DFT results

According to LDA, ZnMg7Se6Te2 (Amm2) has a volume of 26.8 Å³/atom.

According to PET-OMat-S (machine-learned potential), Mo2WHf2C5 (R-3m) has a volume of 11.2 Å³/atom.

According to PBEsol, NaScZn4P4 (P2/m) has a volume of 17.3 Å³/atom.

According to PBE, wurtzite AlAs (P63mc) (+1.5% uniaxial strain along [1-100]) has a volume of 23.8 Å³/atom. When unstrained AlAs (F-43m) is measured, the volume is 22.67 Å³/atom (diffraction).

At the PBEsol level, GeSi2N4 (Cc) (ε_biax = +1% in the (001) plane) shows a volume of 10.4 Å³/atom.

At the PET-OMat-S (machine-learned potential) level, MoNb (Cmm2) shows a volume of 17.0 Å³/atom.

At the PBE level, lautite (CuAsS) shows a volume of 20.1 Å³/atom. Experiment gives it a volume of 19.35 Å³/atom (298 K, diffraction).

At the GFN1-xTB (tight binding) level, Ga2InAs3 (P3m1) shows a volume of 24.5 Å³/atom.

At the MACE-MPA-0 (machine-learned potential) level, rock-salt TiC (Fm-3m) (at 2.5 GPa) shows a volume of 10.1 Å³/atom. When TiC (Fm-3m) at ambient pressure is measured, the volume is 10.13 Å³/atom (diffraction).

According to r2SCAN, TaV2N3 (P-6m2) has a volume of 9.4 Å³/atom.

According to vdW-DF-cx, alpha-HgI2 (ε_biax = +1.2% in the (001) plane) (remark: doubtful: it relaxed to a cell whose proportions differ from the given one's by over 8%) has a volume of 37.5 Å³/atom. Measurements on unstrained HgI2 (P42/nmc) find a volume of 39.46 Å³/atom (diffraction).

At the PBE level, HfZrO4 (Pc) (+1.5% biaxial strain in the (100) plane) shows a volume of 11.7 Å³/atom.

At the PET-OMat-S+D3(BJ) (machine-learned potential) level, Ga3InSe2S2 (P3m1) (ε_biax = +2% in the (0001) plane) shows a volume of 24.9 Å³/atom.

At the MACE-MPA-0 (machine-learned potential) level, Fe4ZrSr (F-43m) shows a volume of 16.3 Å³/atom.

At the PBE+D3(BJ) level, 3C-SiC (F-43m) shows a volume of 10.3 Å³/atom. Experiment gives it a volume of 10.35 Å³/atom (diffraction).

According to PBEsol, Ni2PtFe (F-43m) (remark: doubtful: a missing or small moment may come from starting with too little spin, or none) has a volume of 11.7 Å³/atom.